- thallium tetrachloroaurate [No. 124]: HSE06 calculated band gap 1.8 eV
- orthorhombic potassium thioantimonate: r²SCAN calculated band gap 2.7 eV
- H2 I2 Pt1 Rb2 [No. 25]: HSE06 calculated band gap 3.1 eV
- ferroelectric cesium dihydrogen arsenate: HSE06 calculated band gap 6.1 eV
- Cu1 La1 Lu1 Sb1 Te2 [No. 63]: r²SCAN+rVV10 calculated band gap 0.0 eV
- P2 Pt1 Rb2 [No. 63]: HSE06 calculated band gap 0.0 eV
- Al2 O2 Se1 [No. 36]: HSE06 calculated band gap 3.0 eV
- Li1 Mo1 O4 Tl1 [No. 146]: HSE06 calculated band gap 5.0 eV
- YBr3 [R-3]: HSE06+D3 calculated band gap 4.9 eV
- Fe1 Se2 Tl1 [No. 12]: HSE06 calculated band gap 1.7 eV [observed: band gap 0.68 eV (electrical conductivity vs temperature)]
- sodium dithionate [No. 150]: HSE06 calculated band gap 7.1 eV
- Au2 C2 Nb1 Ti3 [No. 156]: r²SCAN calculated band gap 0.0 eV
- Cs2CuSb [Cmcm]: HSE06 calculated band gap 1.8 eV
- CsCl-type LaTl [No. 221]: r²SCAN calculated band gap 0.0 eV
- Cd3 Cl4 S1 [No. 164]: PBE+D3 calculated band gap 2.1 eV
- Cu1 S2 Y1 [No. 62]: r²SCAN+rVV10 calculated band gap 1.9 eV
- Cu2ZnBr4 [P-42m]: HSE06 calculated band gap 2.8 eV
- LiCaN [P42/mmc]: HSE06 calculated band gap 2.0 eV
- TlCuZrS3 [Cmcm]: HSE06 calculated band gap 1.6 eV
- tin(II) bromide [No. 164]: HSE06+D3 calculated band gap 2.5 eV [observed: SnBr2 (Pnma): band gap 3.4 eV]
- lithium potassium molybdate [No. 9]: evGW0 calculated band gap 8.0 eV
- NaLi3Zn2Cl8 [R-3m]: DD-r²SCANH with spin-orbit coupling calculated band gap 7.6 eV
- Ca1 Cs1 P1 [No. 129]: HSE06 calculated band gap 2.4 eV
- F4 Mg1 Pd1 [No. 82]: HSE06 calculated band gap 3.0 eV
- Cs1 P1 Se2 [No. 12]: HSE06 calculated band gap 2.0 eV
- S1 Se1 Zr1 [No. 156]: HSE06 calculated band gap 1.4 eV [observed: S1 Se1 Zr1 (alloy, P-3m1): band gap 1.32 eV (optical absorption)]
- P1 Te1 Y1 [No. 62]: r²SCAN calculated band gap 0.2 eV
- GaSe [P-6m2]: HSE06 calculated band gap 1.9 eV [observed: band gap 2.1 eV (layered bulk, photoluminescence)]
- potassium hexahydridosilicate [No. 186]: HSE06 calculated band gap 3.0 eV
- TlSrPS4 [P21/m]: HSE06 calculated band gap 3.2 eV
- N2 Sr1 Zr1 [No. 166]: HSE06 with spin-orbit coupling calculated band gap 1.1 eV
- CsAlGeSe4 [I-4]: r²SCAN+rVV10 calculated band gap 2.5 eV